DFT results

According to r2SCAN+rVV10, cubic Pb2MgWO6 has an atomic volume of 12.5 A^3/atom. As measured, Pb2MgWO6 (Pnma) has a volume of 12.90 Å³/atom (diffraction).

At the r²SCAN level, the Mg-Cu compound MgCu3 (#59) shows an atomic volume of 13.0 A^3/atom.

According to r2SCAN+rVV10, LaRhH (Cmcm) has an atomic volume of 17.5 A^3/atom.

At the r²SCAN level, Gd2O2Se (#164) shows an atomic volume of 18.0 A^3/atom. Experiment gives it a volume of 17.81 Å³/atom (diffraction).

At the r2SCAN+rVV10 level, the Zr-Pd-Au compound ZrPdAu (#107) shows an atomic volume of 17.7 A^3/atom.

According to r²SCAN, Nd4CdS5F4 (P4/nmm) has an atomic volume of 18.4 A^3/atom.

According to r²SCAN, KYTiO4 (Pnma) has an atomic volume of 15.7 A^3/atom.

At the r²SCAN level, La2Ru2Al (C2/c) shows an atomic volume of 22.3 A^3/atom.

At the r²SCAN level, CaAlSiN3 (#9) shows an atomic volume of 11.7 A^3/atom.

According to r²SCAN, the rubidium yttrium sulfide RbYS2 (#166) has an atomic volume of 27.4 A^3/atom. Experiment gives it a volume of 26.95 Å³/atom (302 K, diffraction).

According to r²SCAN, the sodium lithium molybdenum oxide NaLiMoO4 (#63) has an atomic volume of 13.4 A^3/atom.

According to r²SCAN, α-quartz-type GaAsO4 has an atomic volume of 13.8 A^3/atom. When GaAsO4 (P3121) is measured, the volume is 13.63 Å³/atom (293 K, diffraction).

According to r²SCAN, cubic BaZrO3 (#221) has an atomic volume of 14.9 A^3/atom. In experiments on it, the volume is 14.73 Å³/atom (diffraction).

According to PBE, C11b WSi2 has an atomic volume of 13.7 A^3/atom. In experiments on it, the volume is 13.48 Å³/atom (diffraction).

According to r2SCAN+rVV10, Ra3SbN (#221) has an atomic volume of 36.2 A^3/atom.

According to r2SCAN+U, the barium copper molybdenum oxide Ba2CuMoO6 (#139) has an atomic volume of 13.4 A^3/atom.

According to r²SCAN, RbAuF6 (R-3) has an atomic volume of 15.8 A^3/atom.

At the r²SCAN level, the niobium oxide NbO (#221) shows an atomic volume of 12.5 A^3/atom. Experimentally, it has a volume of 12.44 Å³/atom (diffraction).

At the PBE level, the Sc-Zr compound ScZr3 (#139) shows an atomic volume of 23.3 A^3/atom.

According to PBE, half-Heusler NiZnSb has an atomic volume of 17.6 A^3/atom.

According to PBE, ScSeS (#71) has an atomic volume of 20.3 A^3/atom.

At the r²SCAN level, the lutetium iridium boride LuIr4B4 (#142) shows an atomic volume of 11.8 A^3/atom.

According to r²SCAN, ThIrP (I41md) has an atomic volume of 20.1 A^3/atom.

At the r2SCAN+rVV10 level, Ca2Mg2CuP3 (P-6m2) shows an atomic volume of 20.5 A^3/atom.